At the r2SCAN+rVV10 level, VNbCTe₂ (P3m1, no. 156) shows a volume of 18.6 Å³/atom.
At the r2SCAN+U level, GaCrF4 (C2/c) shows a volume of 13.4 Å³/atom.
At the DFT-r2SCAN level, Nb₄C₃S (P6₃/mmc, no. 194) shows a volume of 12.4 Å³/atom.
According to DFT-r2SCAN, Sr2ScPt4Si3 (P-4m2) has a volume of 19.3 Å³/atom.
At the r2SCAN+rVV10 level, (SF₃)(BF₄) (trifluorosulfonium tetrafluoroborate) (Pnma, no. 62) shows a volume of 12.3 Å³/atom. As measured, it has a volume of 13.77 Å³/atom (diffraction).
At the DFT-r2SCAN level, PdCuLiO₄ (Imma, no. 74) shows a volume of 10.4 Å³/atom.
At the DFT-r2SCAN level, AcO₃H₃ (P6₃/m, no. 176) shows a volume of 11.3 Å³/atom.
At the DFT-r2SCAN level, Al₂RhBa (Pnma, no. 62) shows a volume of 22.8 Å³/atom.
At the DFT-r2SCAN level, ZrTi2V (P4/mmm) shows a volume of 18.2 Å³/atom.
At the DFT-r2SCAN level, Al₂PdZr (P4/mmm, no. 123) shows a volume of 16.6 Å³/atom.
At the r2SCAN+U level, NiFe3Sn2(PO4)6 (R3) shows a volume of 12.2 Å³/atom.
At the DFT-r2SCAN level, Ga₃PdTa₂ (P6₃/mmc, no. 194) shows a volume of 15.2 Å³/atom.
According to DFT-r2SCAN, Al₂In₂Ba₃ (C2/m, no. 12) has a volume of 36.7 Å³/atom.
According to DFT-r2SCAN, Fe₂GdGe₂ (I4/mmm, no. 139) has a volume of 16.9 Å³/atom.
According to DFT-r2SCAN, Ba2RhTeO6 (R-3m) has a volume of 14.8 Å³/atom.
At the r2SCAN+rVV10 level, C₆H₈CoO₄ (P2/c, no. 13) shows a volume of 9.0 Å³/atom. When it is measured, the volume is 9.47 Å³/atom (295 K, diffraction).
According to DFT-r2SCAN, Nb3NiB7 (Cmcm) has a volume of 9.1 Å³/atom.
At the DFT-r2SCAN level, IrMgBiO₆ (P-31c, no. 163) shows a volume of 12.0 Å³/atom.
According to DFT-r2SCAN, InCuGd (P-62m, no. 189) has a volume of 21.3 Å³/atom.
According to DFT-r2SCAN, Li2ZnH4 (Pnma) has a volume of 9.5 Å³/atom.
According to r2SCAN+U, Fr4NpF10 (I4/m) has a volume of 24.8 Å³/atom.
According to DFT-r2SCAN, smithite (AgAsS₂) has a volume of 21.5 Å³/atom. Measurements on it find a volume of 20.81 Å³/atom (diffraction).
At the DFT-r2SCAN level, Al₃NiTi₃Si₂ (P-62m, no. 189) shows a volume of 14.5 Å³/atom.
According to r2SCAN+rVV10, Mo₄GaTe₈ (F-43m, no. 216) has a volume of 25.1 Å³/atom.
According to DFT-r2SCAN, GaNi₆Nb (P-6m2, no. 187) has a volume of 11.6 Å³/atom.
At the r2SCAN+rVV10 level, vacancy-ordered double perovskite rubidium hexaiodopalladate(IV) shows a volume of 38.3 Å³/atom. Experiment gives Rb2PdI6 (Fm-3m) a volume of 38.87 Å³/atom (diffraction).
According to DFT-r2SCAN, ScPdIn5 (P4/mmm) has a volume of 22.3 Å³/atom.
According to DFT-r2SCAN, Pt4Cu5Ag (Pmmm) has a volume of 13.7 Å³/atom.
According to DFT-r2SCAN, CrTa₅ (C2/m, no. 12) has a volume of 17.0 Å³/atom.
At the DFT-r2SCAN level, RuGdO₄ (P-1, no. 2) shows a volume of 12.3 Å³/atom.
According to r2SCAN+rVV10, EuGe₂I₆ (C2/m, no. 12) has a volume of 38.5 Å³/atom.
At the DFT-r2SCAN level, NbZnF₆ (P312, no. 149) shows a volume of 13.0 Å³/atom.